Calculated properties

Q: What does HSE06 give for BiCuO2 (space group R-3m)?
A: The calculated minimum direct band gap is 2.94 eV.

Task: estimate the HSE06 result for Li4SnSe4 (space group Pnma).
Answer: calculated minimum direct band gap 2.68 eV

Experimentally, MgTa2O6 (P42/mnm) has an optical gap of 4.28 eV (at an unstated temperature, from the absorption edge in transmission, on a single crystal).
Q: What does r²SCAN give for trirutile magnesium ditantalate?
A: The calculated minimum direct band gap is 3.44 eV.

Q: What does HSE06 give for Na2SrO2 (space group P-3m1)?
A: The calculated minimum direct band gap is 4.27 eV.

Task: estimate the HSE06 result for MgScAlO4 (space group R3m).
Answer: calculated minimum direct band gap 6.12 eV

Q: What does HSE06 give for K6Zn2O5 (space group P42/mnm)?
A: The calculated minimum direct band gap is 2.83 eV.

Q: What does r2SCAN+rVV10 give for CdAlAsSe (space group R3m)?
A: The calculated minimum direct band gap is 1.63 eV.

Q: What does HSE06 give for KErBr4 (space group P2/c) (remark: 4f levels left out)?
A: The calculated minimum direct band gap is 5.65 eV.

Q: What does HSE06 give for lanarkite-type Pb2O(SeO4)?
A: The calculated minimum direct band gap is 4.02 eV.

Task: estimate the HSE06 result for SrSeO3 (space group P21/m).
Answer: calculated minimum direct band gap 4.96 eV

Task: estimate the HSE06 result for Li2ZnSnO4 (space group I-4).
Answer: calculated minimum direct band gap 3.64 eV

Q: What does HSE06 give for BaGa2SiTe6 (space group C2/c)?
A: The calculated minimum direct band gap is 0.89 eV.